Calculated properties

- Sr2NBr (strontium nitride bromide) [R-3m]: r²SCAN net magnetization 0.00 μ_B/atom
- Zn4BeS5 [I-4]: AFQMC on the volume (with the RPA's size correction) V_0 (AFQMC) 18.44 Å³/atom, relative change in cell volume on going from DFT to auxiliary-field QMC 0.2 %, bulk modulus K calculated with AFQMC 81.6 GPa
- TlSmS2 [R-3m]: r²SCAN+rVV10 bulk modulus K 51 GPa
- spinel cobalt ferrite: r²SCAN+U bulk modulus K 183 GPa; vs measured: bulk modulus = 179.4 GPa (inverse spinel, 298 K, reciprocal of measured compressibility)
- CrP2O7 [P21], (012) facet: r²SCAN (remark: may be polar) surface formation energy 0.90 J m⁻²
- Ruddlesden-Popper strontium orthotitanate: AFQMC on cohesion (with the RPA's size correction) atomisation energy per atom calculated with AFQMC 5.99 eV per atom, fraction of the cohesive energy due to electron correlation 37 %
- Sr3Cu2Fe2O5S2 [I4/mmm]: r²SCAN volume 14.4 Å³/atom
- BaAl2O(BO3)2 [R32]: HSE06 computed smallest valence-to-conduction band separation at the same k-point 6.43 eV; vs measured: optical gap = 6.19 eV
- Hg2BeTe3 [Imm2], light: lamp, lifetime: 1, gap: HSE06, bands: semilocal: a photovoltaic cell's simulation (drift-diffusion, with HSE06's gap and AMSET on r²SCAN's bands) light-to-electricity conversion efficiency under the lamp 0.684 %, PV cell open circuit voltage under lamp irradiation 0.05 V, J_sc/P_in under the lamp 421 mA/W, FF (lamp illumination) 31 %
- LiNb6Cl19 [Pmma], (001) facet: r²SCAN+rVV10 surface formation energy 0.11 J m⁻²
- Zr2Ge [I4/mcm]: r²SCAN modulus of rigidity (G) 89 GPa, modulus of elasticity 217 GPa
- ilmenite-type TiSnO3, light: lamp, lifetime: 1, gap: G0W0, bands: semilocal: a photovoltaic cell's simulation (drift-diffusion, with G0W0's gap and AMSET on r²SCAN's bands) light-to-electricity conversion efficiency under the lamp 1.2 %, PV cell open circuit voltage under lamp irradiation 1.06 V, J_sc/P_in under the lamp 14 mA/W, FF (lamp illumination) 80 %
- LaAgZnAs2 [P3m1]: r²SCAN volume 22.8 Å³/atom
- Cd4MnS5 [R3m]: HSE06 computed smallest valence-to-conduction band separation at the same k-point 2.29 eV
- ErCoB [Pnma], (101) facet, no spin: r²SCAN surface formation energy 1.52 J m⁻²
- chalcopyrite CuGaS2 [I-42d]: the RPA on formation and cohesion (on r²SCAN's orbitals) atomisation energy per atom within the random phase approximation (RPA) 3.60 eV per atom, formation energy from exact exchange plus RPA correlation (EXX+RPA) -0.74 eV per atom